DFT results

Within PET-OMat-S (machine-learned potential), Ca$_{2}$Hg$_{3}$Ge in R$\bar{3}$m, rhombohedral is found to have a mean atomic volume of 25.3 Å3/atom.
Rb4PtPdF12 in R-3m (at 3 GPa) was studied in PET-MAD-S 1.6+D3(BJ) (machine-learned potential), where its mean atomic volume equals 15.3 Å3/atom.
SnGeSi$_{2}$O$_{8}$ in Pm, monoclinic (under 5 GPa) was studied in MACE-MPA-0 (machine-learned potential), where its mean atomic volume equals 9.4 Å3/atom.
In the lab, unstrained NaTiSi2O6 (C2/c) shows a volume of 10.93 Å³/atom (210 K, diffraction). Within PBE, NaTiSi$_{2}$O$_{6}$ pyroxene in C2/c, monoclinic (uniaxial [100] strain of +1.5%) is found to have a mean atomic volume of 11.3 Å3/atom.
Within PBE, TaOS in Pmn2$_{1}$, orthorhombic (under 3 GPa) is found to have a mean atomic volume of 15.3 Å3/atom.
HfZr$_{2}$Nb$_{2}$O$_{10}$ in R$\bar{3}$m, rhombohedral was studied in PBE, where its mean atomic volume equals 10.8 Å3/atom.
Within PBEsol, AgCuSn in P3m1 is found to have a mean atomic volume of 17.8 Å3/atom.
Ag3Ni3Sn2 in P-6m2 was studied in PBEsol, where its mean atomic volume equals 15.3 Å3/atom.
Experiment gives CsPbF3 (Pm-3m) a volume of 22.12 Å³/atom (diffraction). CsPbF$_{3}$ in Amm2, orthorhombic was studied in vdW-DF-cx, where its mean atomic volume equals 22.5 Å3/atom.
Within LDA, Pb2Si6C7Ge in P3m1 (-3.6% biaxial strain in the (0001) plane) is found to have a mean atomic volume of 12.2 Å3/atom.
Within PBE+D3(BJ), VPtSe4 in P2/m is found to have a mean atomic volume of 20.0 Å3/atom.
Within rev-vdW-DF2, trigonal HfMoSe3Te in P3m1 (+1% (0001) biaxial strain) is found to have a mean atomic volume of 23.8 Å3/atom.